Simulation summary

| Formula | Symmetry | Case | Theory | Remark | Result | expt. |
|---|---|---|---|---|---|---|
| Fe2Co3 | I4/mmm, no. 139 | neutral Fe_{Co} center (14-fold site), 25-atom host supercell, Fe-rich regime | DFT (PBE) | - | defect formation energy -0.11 eV | - |
| CoAg2Cu | C2/m | (010) surface, 5.4 Å film | EAM (force field) | - | surface energy 1.30 J/m² | - |
| GaAl4Sb5 (100) | Imm2, no. 44 | d_slab = 4.4 Å | SCAN | - | ionization potential 5.28 eV | - |
| antifluorite Li2O | - | - | DFT (PBEsol) | - | static permittivity 7.3 | static permittivity = 6 (at 7-15 GHz, before irradiation, microwave cavity perturbation) |
| CaAl2PbSi (11-20) | P3m1, no. 156 | d_slab = 6.5 Å | DFT (PBE) | - | surface energy 0.59 J/m² | - |
| NiCu (11-20) | P-6m2, no. 187 | d_slab = 7.4 Å | DFT (r2SCAN) | - | density of states within about 0.2 eV of the Fermi level 0.737 states/eV per atom; spin polarisation near the Fermi level -46.63 %; largest spin moment on one atom 0.718 μB | - |
| SnSiGeC3 | Cm | - | DFT (PBEsol) | - | density 5.566 g/cm³; mean distance to the nearest neighbour 1.950 Å; lattice constant a 5.708 Å; lattice constant b 9.886 Å; lattice constant c 8.104 Å; β of the conventional cell 90.01 ° | - |
| rutile GeO2 (110) | - | d_slab = 12.7 Å | DFT (PBEsol) | - | ionization potential 7.85 eV | - |
| rhombohedral KNbO3 | R3m | Ru substituting for Nb, 1 in 7 | DFT (r2SCAN) | - | net spin moment of the cell 3.001 μB; largest spin moment on one atom 1.879 μB | - |
| Mg2SnGeO6 | R3 | - | DFT (PBEsol) | - | lattice constant a 5.132 Å; lattice constant c 13.86 Å | - |
| L10 PdAu (110) | P4/mmm, no. 123 | d_slab = 10.0 Å | DFT (PBEsol) | doubtful | density of states within about 0.2 eV of the Fermi level 0.856 states/eV per atom | - |
| Ga2AlN3 | Immm, no. 71 | - | DFT-LDA | - | calculated smallest direct gap 1.298 eV | Ga2AlN3 (alloy, P63mc): band gap = 4.09 eV (film, photoluminescence peak) |
| Hf3C2N (001) | I4/mmm, no. 139 | d_slab = 20.6 Å | DFT (r2SCAN) | doubtful: it includes the strain energy of another functional's geometry | surface energy 1.96 J/m² | - |
| layered alpha-LiAlO2 | - | Cd_{Al} center, 25% cadmium-substituted, +1% equibiaxial strain in (0001) ∥ cubic {111} | DFT (PBEsol) | - | calculated widest gap near the Fermi level 4.086 eV; calculated gap between filled and empty levels 0.000 eV | - |
| BiSb3Se2Te4 | Cm, no. 8 | neutral Sb_{Te} center (site 2 of 4), periodic cell with 30 atoms | r2SCAN+rVV10 | - | calculated gap between filled and empty levels 0.000 eV | - |
| Ta6Mo (001) | C2/m, no. 12 | d_slab = 21.7 Å | DFT (r2SCAN) | - | density of states within about 0.2 eV of the Fermi level 1.016 states/eV per atom | - |